Computed values

DFT (PBEsol) run on cubic niobium monocarbide finished: a = 4.447 Å, density ρ = 7.923 g cm⁻³, nearest-neighbor distance averaged over all atoms = 2.224 Å; vs measured: a = 4.469 Å (face-centred cubic), density = 7.8 g/cm³ (fcc, pyrolytic deposit)
DFT (PBEsol) run on β-K2Hg3Ge2S8, -3% uniaxial strain along [100] finished: a = 9.328 Å, unit-cell edge length b = 8.555 Å, c-axis lattice parameter = 9.704 Å, density ρ = 4.654 g cm⁻³, nearest-neighbor distance averaged over all atoms = 2.381 Å, shortest S nearest-neighbour distance = 2.188 Å; vs measured: K2Hg3Ge2S8 (C2): a = 9.595, b = 8.361, c = 9.664 Å (single crystal, 293 K, single-crystal X-ray diffraction, on the paper's own axes); unstrained K2Hg3Ge2S8 (orthorhombic, Aea2): density = 4.674 g/cm³ (calculated from X-ray cell)
DFT (r2SCAN) run on W2Ni (No. 225) finished: a = 5.740 Å, density ρ = 14.97 g cm⁻³, nearest-neighbor distance averaged over all atoms = 2.486 Å
PBE+D3(BJ) run on W3VS8 (No. 44), -0.5% uniaxial strain along [100] finished: a = 3.135 Å, unit-cell edge length b = 23.86 Å, c-axis lattice parameter = 5.469 Å, density ρ = 6.973 g cm⁻³, nearest-neighbor distance averaged over all atoms = 2.379 Å, shortest W nearest-neighbour distance = 2.384 Å
DFT (PBEsol) run on GeScInSe4 (No. 119) finished: a = 5.473 Å, c-axis lattice parameter = 10.94 Å, density ρ = 5.555 g cm⁻³, nearest-neighbor distance averaged over all atoms = 2.694 Å, shortest In nearest-neighbour distance = 2.737 Å, longest In bond length in the first coordination shell = 2.782 Å
DFT-LDA run on In3Al3PAs5 (P3m1), +1.5% biaxial strain in the (0001) plane finished: a = 4.165 Å, c-axis lattice parameter = 19.96 Å, density ρ = 4.602 g cm⁻³, nearest-neighbor distance averaged over all atoms = 2.484 Å, shortest In nearest-neighbour distance = 2.579 Å, longest In bond length in the first coordination shell = 2.619 Å
DFT (PBEsol) run on VMnFe4 (No. 187) (remark: doubtful) finished: a = 4.597 Å, c-axis lattice parameter = 7.460 Å, density ρ = 8.008 g cm⁻³, nearest-neighbor distance averaged over all atoms = 2.382 Å, shortest V nearest-neighbour distance = 2.654 Å, longest V bond length in the first coordination shell = 2.833 Å
DFT (PBEsol) run on MgY2NiAg (Cmmm) finished: a = 10.68 Å, unit-cell edge length b = 11.14 Å, c-axis lattice parameter = 3.609 Å, density ρ = 5.703 g cm⁻³, nearest-neighbor distance averaged over all atoms = 2.784 Å, shortest Ni nearest-neighbour distance = 2.561 Å
DFT (PBE) run on MnFe2Ni9 (No. 65) finished: a = 5.028 Å, unit-cell edge length b = 15.07 Å, c-axis lattice parameter = 3.552 Å, density ρ = 8.574 g cm⁻³, nearest-neighbor distance averaged over all atoms = 2.495 Å, shortest Fe nearest-neighbour distance = 2.493 Å
DFT (r2SCAN) run on ordered W0.25Mo0.75N (No. 12), -1.2% biaxial strain in the (100) plane finished: a = 12.47 Å, unit-cell edge length b = 2.819 Å, c-axis lattice parameter = 4.891 Å, density ρ = 11.08 g cm⁻³, nearest-neighbor distance averaged over all atoms = 2.157 Å, shortest Mo nearest-neighbour distance = 2.150 Å
DFT (PBEsol) run on Ta2CS (No. 38), +1.6% biaxial strain in the (001) plane finished: a = 6.227 Å, unit-cell edge length b = 9.594 Å, c-axis lattice parameter = 5.788 Å, density ρ = 11.70 g cm⁻³, nearest-neighbor distance averaged over all atoms = 2.175 Å, shortest C nearest-neighbour distance = 2.001 Å
rev-vdW-DF2 run on FeCl2 (C2/m), +1.5% biaxial strain in the (001) plane (remark: not the ground state) finished: a = 6.306 Å, unit-cell edge length b = 3.496 Å, c-axis lattice parameter = 6.089 Å, density ρ = 3.344 g cm⁻³, nearest-neighbor distance averaged over all atoms = 2.459 Å, shortest Cl nearest-neighbour distance = 2.459 Å; vs measured: unstrained FeCl2 (hexagonal, R-3m): density = 3.16 g/cm³ (298 K)